{"compound": "BiAu2", "space_group": "P63/mmc", "system": "at 1.5 GPa", "method": "DFT-PBEsol", "volume [Å³ per atom]": 21.0, "experiment": "BiAu2 (Fd-3m) at ambient pressure: volume = 20.87 Å³/atom (diffraction)"}
{"compound": "Ga3PSb2", "space_group": "P3m1", "method": "DFT-PBEsol", "volume [Å³ per atom]": 25.6}
{"compound": "NbYSe2Te2", "space_group": "P-6m2", "method": "SCAN", "calculated band gap [eV]": 0.00}
{"compound": "TlV8O13", "space_group": "P1", "method": "DFT (r2SCAN)", "largest spin moment on one atom [μB]": 1.810}
{"compound": "AlGaAs2", "space_group": "P3m1", "method": "PET-MAD-S 1.6 (machine-learned potential)", "volume [Å³ per atom]": 22.9}
{"compound": "InAgPCl", "space_group": "P3m1", "system": "+3% biaxial strain in the (10-10) plane", "method": "PET-OMAD-S+D3(BJ) (machine-learned potential)", "energy relative to the unstrained cell [meV/atom]": 10.57, "mean in-plane stress, positive in tension [GPa]": 2.285}
{"compound": "ordered Al0.5Ga1.5O3", "space_group": "Cm", "system": "+2% biaxial strain in the (010) plane", "method": "DFT-PBE", "mean electron effective mass [electron masses]": 0.26}
{"compound": "PbHgAuP2", "space_group": "Cm", "system": "-3.6% uniaxial strain along [001]", "method": "DFT-PBEsol", "longest distance from Pb to its first shell of neighbours [Å]": 3.781, "mean transverse strain [%]": 1.235}
{"compound": "8H-SiC", "space_group": "P63mc", "system": "+1.6% biaxial strain in the (0001) plane, other dimensions held", "method": "GFN1-xTB (tight binding)", "calculated smallest direct gap [eV]": 2.840, "experiment": "unstrained SiC (3C, F-43m): smallest direct gap = 6.0 eV (298 K)"}
{"compound": "B2AlN3", "space_group": "I-4m2", "method": "DFT-PBE", "bulk modulus [GPa]": 291}
{"compound": "ordered Ba0.5Ca0.5TiO3", "space_group": "P4mm", "system": "on the lattice of BaSrTi2O6", "method": "DFT-PBE", "mean distance to the nearest neighbour [Å]": 2.059, "mean distance from the Ca site to its 12 nearest neighbours [Å]": 2.790}
{"compound": "NiRu", "space_group": "P4/mmm", "method": "DFT (r2SCAN)", "remark": "without LO-TO splitting", "highest zone-center phonon frequency [cm⁻¹]": 236}
{"compound": "Fe2PBr", "space_group": "R-3m", "method": "DFT (r2SCAN)", "net magnetic moment [μB per atom]": 0.51}
{"compound": "ReMoSe4", "space_group": "P-6m2", "system": "on the lattice of MoReS4", "method": "rVV10", "density of states at the Fermi level [states/eV per atom]": 0.519}
{"compound": "cubic double perovskite GaSr2SbO6", "system": "+2% biaxial strain in the (110) plane", "method": "PET-MAD-S 1.6+D3(BJ) (machine-learned potential)", "energy relative to the unstrained cell [meV/atom]": 10.23, "mean in-plane stress, positive in tension [GPa]": 6.521}
{"compound": "Pt2Si", "space_group": "P63/mmc", "method": "DFT (LDA)", "density of states within about 0.2 eV of the Fermi level [states/eV per atom]": 0.412}
{"compound": "PtKCsCl3Br3", "space_group": "R3m", "system": "on the lattice of CsRbPtCl3Br3", "method": "DFT (r2SCAN)", "bulk modulus [GPa]": 11}
{"compound": "Sn4C3Ge", "space_group": "R3m", "system": "+2.4% biaxial strain in the (0001) plane, other dimensions held", "method": "rev-vdW-DF2", "density of states within about 0.2 eV of the Fermi level [states/eV per atom]": 0.186}
{"compound": "ordered Mg0.5Hg0.25Zn0.25O", "space_group": "P4mm", "method": "MACE-MPA-0 (machine-learned potential)", "bulk modulus [GPa]": 117}
{"compound": "NiMnF4", "space_group": "Cmmm", "method": "PET-OMat-S (machine-learned potential)", "remark": "not the ground state", "volume [Å³ per atom]": 12.6}
{"compound": "CuAuNa2O4", "space_group": "Amm2", "method": "mBJ", "hole mass (harmonic mean over directions) [m_e]": 2.667}
{"compound": "ordered Mg0.75Cd0.25", "space_group": "P63/mmc", "method": "revPBE+D3(BJ)", "calculated band gap [eV]": 0.00}
{"compound": "cubic ZnS", "method": "GW (G0W0@PBE)", "calculated band gap [eV]": 3.31, "experiment": "band gap = 3.6 eV (sphalerite)"}
{"compound": "ordered TaSi0.5Ge1.5", "space_group": "Amm2", "method": "DFT (r2SCAN)", "remark": "doubtful: it includes the strain energy of another functional's geometry", "formation energy [eV per atom]": -0.18}
{"compound": "TlKH2O2", "space_group": "Amm2", "system": "at 6 GPa", "method": "HSE06@PBE", "calculated band gap [eV]": 2.87}
{"compound": "Co2Nb", "space_group": "Fd-3m", "method": "DFT-PBEsol", "volume [Å³ per atom]": 12.2, "experiment": "volume = 12.95 Å³/atom (diffraction)"}
{"compound": "hexagonal diamond Si", "space_group": "P63/mmc", "method": "DFT-PBEsol", "remark": "doubtful", "elastic Debye temperature [K]": 619.3, "experiment": "Si (Fd-3m): Debye temperature = 649 K (0 K, from elastic constants)"}
{"compound": "Zr2PbCaO6", "space_group": "I-42m", "method": "MACE-MPA-0 (machine-learned potential)", "formation energy [eV per atom]": -2.96}
{"compound": "OsCrO6", "space_group": "P4/mbm", "system": "+1% biaxial strain in the (001) plane", "method": "PET-OMat-S (machine-learned potential)", "energy relative to the unstrained cell [meV/atom]": 1.634, "mean in-plane stress, positive in tension [GPa]": 2.380}
{"compound": "rock-salt TiC", "space_group": "Fm-3m", "method": "DFT-PBEsol", "formation energy [eV per atom]": -0.93, "experiment": "formation enthalpy = -179.6 kJ/mol (B1, 298 K)"}
{"compound": "Sn2Fe3Cr3", "space_group": "P-6m2", "method": "PET-OMat-S (machine-learned potential)", "bulk modulus [GPa]": 119}
{"compound": "W2MoGe2Si4", "space_group": "Cm", "method": "MACE-MPA-0 (machine-learned potential)", "lowest optical phonon at the zone centre (negative if imaginary) [cm⁻¹]": 109.6}